HSE06 run on Sr3Lu8ZnO16 in Pm finished: calculated Eg (direct) = 5.14 eV, theoretical density = 8.62 g/cm^3
PBE run on UOTe in P4/nmm finished: largest atomic magnetic moment = 1.71 μB, volume magnetization μ0M = 0.35 T, magnitude of the spin polarisation P at the Fermi energy = 100 %, energy of the lowest non-ferromagnetic order relative to the ferromagnetic state = 17 meV per magnetic atom; vs measured: ordered moment 2.7 μB (tetragonal, for U, neutron diffraction)
r2SCAN+U run on CsFeO2 in Fd-3m finished: theoretical density = 4.71 g/cm^3, signed distance to the hull of all other phases (positive above) = 23 meV/atom
r²SCAN run on olivine-type LiScGeO4 finished: theoretical density = 3.95 g/cm^3, signed distance to the hull of all other phases (positive above) = 5 meV/atom, energy of cohesion = 5.67 eV/atom
HSE06 run on ordered Sc0.25Al0.75N in Pm finished: calculated Eg (direct) = 5.07 eV
r²SCAN run on K2Cr3S4 in Cm (remark: the magnetic order is undecided) finished: largest atomic magnetic moment = 3.16 μB, volume magnetization μ0M = 0.00 T, energy of the lowest non-ferromagnetic order relative to the ferromagnetic state = -226 meV per magnetic atom
PBE run on wurtzite-stannite Cu2MgSiSe4 finished: calculated Eg (direct) = 0.75 eV
PBE run on LaSn in Fm-3m finished: formation enthalpy = -0.57 eV/atom
r2SCAN+rVV10 run on RbAuI2 in Pa-3 finished: calculated E_gap = 3.54 eV
r2SCAN linear response, Monte Carlo run on FeAuF6 in R-3 finished: Curie point from linear-response theory = 608 K
the learned potential PET-MAD (on structures that it relaxed and DFT didn't) run on AgMgGaF6 in Imma, ion: Ag, by: vacancy finished: Em for Ag vacancy migration (ML potential) = 0.30 eV, Ag vacancy migration barrier for 3D diffusion (machine-learning potential) = 0.56 eV
r2SCAN+U run on LiAlV4O6 in C2 finished: theoretical density = 4.88 g/cm^3, signed distance to the hull of all other phases (positive above) = 48 meV/atom
r2SCAN+rVV10 run on BaAg2GaS4 in I-42m finished: magnetic moment per atom = 0.00 μB/atom
r2SCAN+rVV10 run on FeCr(BO3)2 in R32 finished: theoretical density = 4.29 g/cm^3, signed distance to the hull of all other phases (positive above) = -1 meV/atom, energy of cohesion = 6.21 eV/atom
PET-MAD corrected by r2SCAN, by classical dynamics run on hafnon (HfSiO4), temperature: 1200 finished: mean αL (300–1200 K) from MD with a DFT-corrected interatomic potential = 5.3 ppm/°C
r²SCAN run on Mn3Fe2WO9 in P63cm finished: calculated Eg (direct) = 0.48 eV
r2SCAN+rVV10 run on TlAuCl4 in C2/c finished: volume = 27.1 Å3/atom; vs measured: volume 28.26 Å³/atom (diffraction)
r2SCAN+U run on Rb2MoF6 in I4/m (remark: the magnetic order is undecided) finished: magnetic moment per atom = 0.22 μB/atom
PBE run on Pb2CdF6 in P21/c finished: theoretical density = 6.93 g/cm^3, signed distance to the hull of all other phases (positive above) = 12 meV/atom, energy of cohesion = 3.80 eV/atom
r²SCAN run on YRhPtSnSi in P4/nmm finished: formation enthalpy = -1.07 eV/atom
r2SCAN+rVV10 run on Cs2CrPS5 in P21/m finished: theoretical density = 3.15 g/cm^3, signed distance to the hull of all other phases (positive above) = 86 meV/atom, energy of cohesion = 3.70 eV/atom
r²SCAN run on Zr6O in C2/m finished: volume = 20.4 Å3/atom
r²SCAN run on B2 InSb finished: volume = 26.9 Å3/atom; vs measured: InSb (F-43m): volume 34.12 Å³/atom (diffraction)
r2SCAN+U run on Sr3CoPtO5 in C2/c finished: formation enthalpy = -2.27 eV/atom
r²SCAN run on Zr3Nb2Si3C in P63/mcm finished: calculated E_gap = 0.00 eV
r²SCAN run on LiBiSe2 in I41/amd finished: theoretical density = 6.34 g/cm^3, signed distance to the hull of all other phases (positive above) = 26 meV/atom, energy of cohesion = 3.02 eV/atom
PBE run on Ta3AlC2 MAX phase finished: shear modulus μ = 159 GPa, Young modulus = 387 GPa
r2SCAN+U run on Yb6Ni3Al7O24 in I41/a (remark: the magnetic order is undecided) finished: magnetic moment per atom = 0.07 μB/atom
r²SCAN run on LiP in Pna21 finished: theoretical density = 1.67 g/cm^3, signed distance to the hull of all other phases (positive above) = 60 meV/atom, energy of cohesion = 3.03 eV/atom; vs measured: LiP (LiAs type, P21/c): density 2.022 g/cm³ (single crystal, X-ray density, X-ray diffraction)
r²SCAN run on V3Cr2B12 in R-3m finished: theoretical density = 4.80 g/cm^3, energy of cohesion = 6.14 eV/atom, DOS(EF) = 0.102 per eV per atom
r²SCAN run on Ba2VMoO6 in Fm-3m finished: volume = 12.9 Å3/atom
r²SCAN run on La2Ti2O3Se2 in I4/mmm finished: largest atomic magnetic moment = 0.85 μB, volume magnetization μ0M = 0.00 T, magnitude of the spin polarisation P at the Fermi energy = 0.0 %, energy of the lowest non-ferromagnetic order relative to the ferromagnetic state = -100.6 meV per magnetic atom